crystal	symmetry	system	measured	functional	result
NbW3CrN5	P3m1	-	-	PBEsol	net magnetic moment 0.06 μB per atom
NaLiTaNbO6	R3, #146	+1.5% biaxial strain in the (0001) plane	-	PBEsol	lattice constant a 5.424 Å; lattice constant c 13.66 Å; density 5.725 g/cm³; mean distance to the nearest neighbour 1.980 Å; shortest distance from Li to its first shell of neighbours 2.183 Å; longest distance from Li to its first shell of neighbours 2.322 Å
rock-salt LiCl	Fm-3m	+4.5% biaxial strain in the (110) plane	unstrained LiCl (Fm-3m): band gap 9.4 eV	B3LYP+D3(BJ)	calculated band gap 7.76 eV
Ga3AlP3As	Cm	+3% biaxial strain in the (010) plane	-	GLLB-SC	mean electron effective mass 0.22 electron masses
2H-germanium	-	+2.4% shear strain between [11-20] and [0001]	-	PET-MAD-S 1.6 (machine-learned potential)	lowest optical phonon at the zone centre (negative if imaginary) 61.57 cm⁻¹
W2Mo2S7Te	P3m1, #156	-	-	PET-OMAD-S+D3(BJ) (machine-learned potential)	formation energy -0.93 eV per atom
CaCdPb	P-62m	+2% uniaxial strain along [1-100]	-	LAK	density of states within about 0.2 eV of the Fermi level 0.142 states/eV per atom
In3GaN4	Pm, #6	+0.8% uniaxial strain along [010]	-	PBEsol	energy relative to the unstrained cell 0.438 meV/atom; uniaxial stress, positive in tension 1.306 GPa